Simulation summary

Compound	Symmetry	Theory	V/N [Å3/atom]	observed
Cl1 Ho1 Mo1 O4	C2/m, no. 12	r2SCAN+rVV10	16.8	-
Cd15 O8 Tc1 Te8	C2, no. 5	r²SCAN	23.4	-
low-temperature monoclinic barium bismuthate	P2_1/c, no. 14	r²SCAN	16.6	volume = 16.36 Å³/atom (diffraction)
B3 Bi1 Cd4 O10	Cm, no. 8	r²SCAN	12.2	volume = 12.21 Å³/atom (293 K, diffraction)
Ga1 P1 S2 Se2	C2, no. 5	HSE06+D3	22.9	-
Ce3 S4	I-43d, no. 220	r²SCAN	23.4	-
Ge1 Ni1 Sc2	P2_1/m, no. 11	r²SCAN	17.8	-
ZrTc2	P63/mmc	GGA-PBEsol	16.6	volume = 17.01 Å³/atom (diffraction)
Td-NbIrTe4	Pmn21	r2SCAN+rVV10	26.7	-
B1 Ge2 Sb1	I-42d, no. 122	r²SCAN	20.1	-
I1 Nb16 O80 V15	Cm, no. 8	r²SCAN	16.3	-
ZrTaCu	P4/nmm	r²SCAN	17.5	-
C4 Nb2 Ti3	C2/m, no. 12	r²SCAN	11.7	-
C2 Nb2 Ti1	C2/c, no. 15	r²SCAN	12.9	-
Ca2 K2 O7 Si2	P6_3/mmc, no. 194	r2SCAN+rVV10	15.2	-
La1 S3 Sb1	Pnma, no. 62	r2SCAN+rVV10	23.3	-